GW (G0W0@PBEsol) gives PbSiC₂ (P3m1) ((0001) plane strained biaxially by -2%) a calculated band gap of 1.0 eV. DFT (PBEsol) predicts that LiCuB2C2 (Imm2) (-0.8% uniaxial strain along [001]) has a lattice constant a of 2.768 Å, a lattice constant b of 14.83 Å, a lattice constant c of 4.695 Å, a density of 4.001 g/cm³, a mean distance to the nearest neighbour of 1.749 Å and a shortest distance from B to its first shell of neighbours of 1.567 Å. r2SCAN meta-GGA gives TiW₃ (C2/m) (+1% axial strain in the [010] direction) a longest distance from W to its first shell of neighbours of 3.183 Å and a mean transverse strain of -0.336 %. GFN1-xTB (tight binding) predicts that ordered Sn₀.₂Si₀.₈C (R3m) has a calculated band gap of 1.8 eV. GW (G0W0@PBE) gives Janus SnSSe a calculated band gap of 1.4 eV. Measurements on SnSSe (alloy, P-3m1) find a band gap of 1.59 eV (nanostructure, diffuse reflectance). PW91 gives ordered K₀.₅Na₀.₅ZnF₃ (Fm3̄m) (-3% axial strain in the [001] direction) (remark: doubtful) a hole mass (harmonic mean over directions) of 1.108 m_e. DFT (PBEsol) predicts that CoNiCu2 (P4mm) has a lowest optical phonon at the zone centre (negative if imaginary) of 140.5 cm⁻¹. MACE-MPA-0 (machine-learned potential) predicts that sinoite (Si₂N₂O) ((001) plane strained biaxially by +1%) has a lowest optical phonon at the zone centre (negative if imaginary) of 166.7 cm⁻¹.